Compound  Space group  System  Theory  Remark  Result  lab value
SrPdCuGe2  I-4m2  -  r2SCAN meta-GGA  -  D(E) averaged from about 0.2 eV below to about 0.2 eV above E_F 0.452 states/eV per atom  -
ScTa5Nb3  Imm2  -  r2SCAN meta-GGA  -  D(E) averaged from about 0.4 eV below to about 0.4 eV above E_F 1.309 states/eV per atom; mixing enthalpy with respect to I4/mmm ScNb8 and I4/mmm ScTa8 -4.193 meV/atom  -
MnCoPd3Ni3  P4mm  vanadium atom occupying a Mn lattice site, 1 in 4  SevenNet-0 (machine-learned potential)  -  substitutional energy -0.79 eV  -
ordered In0.2Al0.8N  Imm2  V(In)[0] defect, 50-atom cell  DD-r²SCANH  -  calculated energy of the lowest unoccupied state relative to the highest occupied state 2.144 eV; total magnetic moment per cell 3 μB; maximum site-projected spin moment 0.666 μB  -
LaCe2Fe3Ge9  Fmm2  -  DFT-LDA  -  volume per atom 17.4 Å3/atom  -
Pb4SSe3  P-1  Te substituting for S, 1 in 4  HSE06 hybrid DFT  -  calculated widest DOS gap near the Fermi level E_F 0.819 eV; calculated energy of the lowest unoccupied state relative to the highest occupied state 0.819 eV  -
Fe3Pd2  P4/mmm  -  PET-OMat-S (machine-learned potential)  -  bulk modulus K 154 GPa  -
Rh3Co4  Imm2  -  HSE06 hybrid DFT  -  net magnetization 1.62 Bohr magnetons per atom  -
Ag2GeS3  Cmc21  -  LAK  -  calculated widest DOS gap near the Fermi level E_F 1.256 eV; calculated energy of the lowest unoccupied state relative to the highest occupied state 1.256 eV  optical gap 2.04 eV (extrapolated as for an indirect gap, at an unstated temperature, by diffuse reflectance, on a polycrystalline sample)
Hf2TaC2N  P3m1  -  HSE12s  -  D(E) averaged from about 0.2 eV below to about 0.2 eV above E_F 0.215 states/eV per atom  -
Co2Ni2PdPt5Cu6  P1  -  HSE06 hybrid DFT  -  D(E) averaged from about 0.4 eV below to about 0.4 eV above E_F 0.347 states/eV per atom; DOS spin polarization near E_F -12.00 %; maximum site-projected spin moment 2.439 μB  -
V2CdCl6  C2/m  sheet, 2 layers  HISS  not the ground state  maximum site-projected spin moment 2.668 μB  -